Simulation summary

At the r2SCAN level, K2ZnCrF7 (Imma) shows a largest spin moment on one atom of 2.870 μB.

At the PBEsol level, tetragonal LaVO2S (P4/mmm, tetragonal) (remark: doubtful) shows a largest spin moment on one atom of 0.931 μB.

At the r2SCAN+rVV10 level, monoclinic NiN6H12O4 (C2/m, monoclinic) (under uniaxial strain of +3.6% in the [010] direction) shows a largest spin moment on one atom of 1.572 μB, an energy relative to the unstrained cell of 0.627 meV/atom and a uniaxial stress, positive in tension of 1.025 GPa.

In experiments on BiFeO3 (R3c), the ordered moment is 3.9 μB (for Fe, give or take 0.2, including the spin that spreads onto neighbouring oxygen, at 5 K, by inelastic neutron scattering, on a single crystal). According to PBEsol+U, α-bismuth ferrite has a largest spin moment on one atom of 4.051 μB.

At the PBEsol level, CdFeC2O6 (R-3) shows a largest spin moment on one atom of 3.491 μB.

According to PBE+U, orthorhombic La3FeSnO8 (Cmcm, orthorhombic) has a largest spin moment on one atom of 4.180 μB.

At the PBE level, tetragonal Nb4CrGe (P4/mcc, tetragonal) shows a largest spin moment on one atom of 0.000 μB.

At the rVV10 level, CdNiCl4 (C2/m) (-2.4% uniaxial strain along [010]) shows a largest spin moment on one atom of 1.493 μB, an energy relative to the unstrained cell of 2.584 meV/atom and a uniaxial stress, positive in tension of -1.550 GPa.

According to PBE, rhombohedral Bi2RuFeO6 (R3, rhombohedral) (under uniaxial strain of -0.8% in the [0001] direction) has a largest spin moment on one atom of 3.680 μB and a uniaxial stress, positive in tension of -0.292 GPa.

At the HSE03 level, orthorhombic Gd2EuO3 (Imm2, orthorhombic) (under uniaxial strain of +4.5% in the [100] direction) shows a largest spin moment on one atom of 6.823 μB.

Experimentally, unstrained NiWO4 (P2/c) has an ordered moment of 2.25 μB (single crystal, for Ni, single-crystal neutron diffraction). According to B3LYP, wolframite nickel tungstate (under uniaxial strain of +3% in the [100] direction) (remark: not the ground state) has a largest spin moment on one atom of 1.691 μB.

At the LDA level, NiPtF6 (R-3) (+0.75% biaxial strain in the (0001) plane) shows a largest spin moment on one atom of 1.537 μB, an energy relative to the unstrained cell of 0.115 meV/atom and a mean in-plane stress, positive in tension of 0.463 GPa.

At the PBE level, MgMnSe2 (Cm) (+1% biaxial strain in the (001) plane) shows a largest spin moment on one atom of 4.351 μB, an energy relative to the unstrained cell of 0.941 meV/atom and a mean in-plane stress, positive in tension of 0.587 GPa.

At the PBE level, cubic Ti4Fe2B (Fd-3m, cubic) shows a largest spin moment on one atom of 1.330 μB.

According to PBE, tetragonal Y2Ni2In (P4/mbm, tetragonal) has a largest spin moment on one atom of 0.000 μB.

At the PBE+U level, Au2CoGeO4 (Pc) shows a largest spin moment on one atom of 2.690 μB.

At the PBE level, orthorhombic YFe2RhGe2 (Cmmm, orthorhombic) shows a largest spin moment on one atom of 1.400 μB.

According to rev-vdW-DF2, hexagonal Mo3VTe8 (P-6m2, hexagonal) (+3% biaxial strain parallel to (0001)) has a largest spin moment on one atom of 0.872 μB, an energy relative to the unstrained cell of 18.32 meV/atom and a mean in-plane stress, positive in tension of 3.810 GPa.

At the PBE+U level, orthorhombic GdW2BSi (Cmcm, orthorhombic) shows a largest spin moment on one atom of 6.890 μB.

At the PBE level, tetragonal Ba3V2O7 (I4/mmm, tetragonal) (in the Ba3Zr2O7 lattice) (remark: doubtful) shows a largest spin moment on one atom of 0.757 μB.

At the PBEsol level, monoclinic SiVN2F2 (Pm, monoclinic) shows a largest spin moment on one atom of 0.664 μB.

According to r2SCAN, orthorhombic SrCaMnF6 (Aea2, orthorhombic) has a largest spin moment on one atom of 4.620 μB.

At the PBE level, orthorhombic Y2Fe3Ge5 (Ibam, orthorhombic) shows a largest spin moment on one atom of 1.890 μB.

According to r2SCAN+D3(BJ), monoclinic MnC2O6 (P2_1/c, monoclinic) (+2.4% biaxial strain parallel to (001), zero out-of-plane strain) has a largest spin moment on one atom of 3.016 μB, an energy relative to the unstrained cell of 1.298 meV/atom and a mean in-plane stress, positive in tension of 1.098 GPa.

According to PBE+U, Rb2CuVO4 (Cmc21) has a largest spin moment on one atom of 0.000 μB.

According to PBEsol, orthorhombic CaMgMn2Bi4 (Pmm2, orthorhombic) (pressure: 2 GPa) has a largest spin moment on one atom of 3.425 μB.

According to BLYP, a nanosheet of chromium(III) oxychloride (CrOCl) has a largest spin moment on one atom of 2.833 μB.

At the PBE+D3(BJ) level, WTi2ReS8 (P-6m2) (+0.8% biaxial strain in the (0001) plane) (remark: doubtful) shows a largest spin moment on one atom of 0.333 μB.

At the r2SCAN level, Hf3Ti2Ga3 (P63/mcm) (+0.8% biaxial strain in the (0001) plane) shows a largest spin moment on one atom of 0.560 μB.

According to PBE+U, trigonal Gd2Co5Si8 (P-3m1, trigonal) has a largest spin moment on one atom of 6.900 μB.

According to r2SCAN, monoclinic Na2Cr2SnO6 (C2/m, monoclinic) has a largest spin moment on one atom of 2.920 μB.

At the PBE level, skutterudite EuOs4Sb12 (+3% [111] uniaxial strain, lateral dimensions fixed) shows a largest spin moment on one atom of 6.816 μB, an energy relative to the unstrained cell of 9.874 meV/atom and a uniaxial stress, positive in tension of 4.179 GPa.